First-principles data

Crystal; Symmetry; Case; Method; Remark; Result; lab value
CH4N2O; P21212; at 2 GPa; HISS; -; calculated energy band gap 7.8 eV; -
Ti8NiHg3; P4/mmm, No. 123; -; PBEsol; -; bulk modulus B_0 126 GPa; -
Cd2Mn2SSe3; P1; +2.4% uniaxial strain along [001], other dimensions held; r2SCAN; -; "mean nearest-neighbour distance 2.544 Å; shortest center-to-vertex distance in the S coordination polyhedron 2.476 Å; d_max from S to its first coordination shell 2.577 Å"; -
Ti2ZrRuN4; P-6m2, No. 187; at 3 gigapascals; HSE12; -; electronic DOS in a window of about ±0.2 eV centered on the Fermi energy 0.460 states/eV per atom; -
HfTi2MoC2N2; P1, No. 1; -; PBEsol; -; volume per atom 10 Å³/atom; -
ScRuC2; P4/nmm, No. 129; at the lattice parameters of ScFeC2; PBEsol+SOC; -; electronic DOS in a window of about ±0.2 eV centered on the Fermi energy 0.464 states/eV per atom; -
mercurous iodide (HgI); P63mc, No. 186; at 0.5 gigapascals; M06-SX; doubtful: it includes the strain energy of another functional's geometry; ΔH relative to I4/mmm 385.9 meV/atom; -
4H-germanium; P63/mmc, No. 194; +1.5% shear, axes [11-20] and [1-100]; PBEsol; -; "imaginary part of the refractive index at 589 nm 1.969; index of refraction n for 193 nm light 0.797; imaginary part of the refractive index at 193 nm 2.550"; unstrained Ge (Fd-3m): refractive index = 4.0034 (at 9720 nm, 300 K)
C10H3Br2Cl2IN2; P1, No. 1; -; r2SCAN+D3(BJ); -; calculated energy band gap 3.3 eV; -
lead zirconate (PbZrO3); P21/m, No. 11; [010] axis strained uniaxially by -1.2%; PBEsol; doubtful; orientationally averaged effective hole mass (harmonic average) 1.632 m_e; -
Hf3Co2Li3; P-62m, No. 189; -; AM05; doubtful: it includes the strain energy of another functional's geometry; formation enthalpy 0.0 eV/atom; -
C15 CaPt2; Fd-3m, No. 227; -; MACE-MPA-0 (machine-learned potential); without LO-TO splitting; top zone-centre optical mode 202 1/cm; -
Ca2SbI; P3m1; -; PBEsol; -; conduction-band effective mass 0.66 m_e; -
ordered Cd0.4Zn0.6S0.6Se0.4; R3m, No. 160; -; SevenNet-l3i5 (machine-learned potential); -; bulk modulus B_0 57 GPa; -
Ca2AuCu4As3; P-4m2, No. 115; under biaxial strain of -1.2% in the (001) plane; r2SCAN; -; "length of lattice vector a 4.097 Å; c 10.45 Å; D_calc 7.161 g/cc; mean nearest-neighbour distance 2.556 Å; shortest center-to-vertex distance in the Cu coordination polyhedron 2.324 Å; d_max from Cu to its first coordination shell 2.537 Å"; -
Si4CSn3; Cm, No. 8; at 1.5 gigapascals; r2SCAN; -; volume per atom 21 Å³/atom; -
HfPtSe4; P1, No. 1; -; r2SCAN+D3(BJ); -; volume per atom 24 Å³/atom; -
ScHSSe; Cmc21, No. 36; under biaxial strain of +3% in the (010) plane, other dimensions fixed; r2SCAN+D3(BJ); -; conduction-band effective mass 1.22 m_e; -
La3CoGa5; P-62m, No. 189; -; PET-OMat-S (machine-learned potential); without LO-TO splitting; top zone-centre optical mode 162 1/cm; -
Nb6AlPb; Pm-3, No. 200; -; r2SCAN; -; "D_calc 8.980 g/cc; mean nearest-neighbour distance 2.628 Å; length of lattice vector a 5.270 Å; average distance from the Pb site to its 12 nearest neighbors 2.972 Å"; -
Ba5Ga6; P-6m2, No. 187; -; PET-OMat-S (machine-learned potential); -; softest optical mode frequency at q = 0 (negative if unstable) 35.54 1/cm; -
InHSe; P-1, No. 2; -; r2SCAN+D3(BJ); -; calculated smallest direct gap 1.785 eV; -
InGaSb2; P-4m2; -; WC; -; "electronic DOS in a window of about ±0.2 eV centered on the Fermi energy 0.395 states/eV per atom; average Fermi velocity 10.02 10⁵ m/s"; -
CuAuAl2S4; I-4, No. 82; at 2 gigapascals; evGW0@r2SCAN; -; calculated energy band gap 2.4 eV; -
NbCoSe2; P-4m2, No. 115; under biaxial strain of +3.6% in the (001) plane, other dimensions fixed; HSEsol; -; calculated energy band gap 0.0 eV; -
BaSr4Sc; Amm2; -; HSE06; -; volume per atom 51 Å³/atom; -
K4Au2PBi; Amm2, No. 38; [100] axis strained uniaxially by -2%; HSE06; -; "calculated smallest direct gap 1.587 eV; orientationally averaged effective hole mass (harmonic average) 1.150 m_e; strain energy per atom 0.461 meV/atom; uniaxial stress σ (positive in tension) -0.201 GPa"; -
Föppl-structure lithium peroxide; -; -; PBEsol; -; orientationally averaged effective hole mass (harmonic average) 2.781 m_e; -
VTiSe3Te; Cm, No. 8; -; SevenNet-l3i5 (machine-learned potential); doubtful: it includes the strain energy of another functional's geometry; formation enthalpy -0.8 eV/atom; -
Ca2Au6In; Fm-3m, No. 225; -; vdW-DF3-opt2; -; electronic DOS in a window of about ±0.2 eV centered on the Fermi energy 0.259 states/eV per atom; -
DyCuPb; P42/mmc, No. 131; -; r2SCAN; -; magnetization M 1.7 μB per atom; -
Mg3Hg3S4Se2; P3m1, No. 156; -; HSE06; -; "calculated smallest direct gap 1.147 eV; orientationally averaged effective hole mass (harmonic average) 0.398 m_e"; -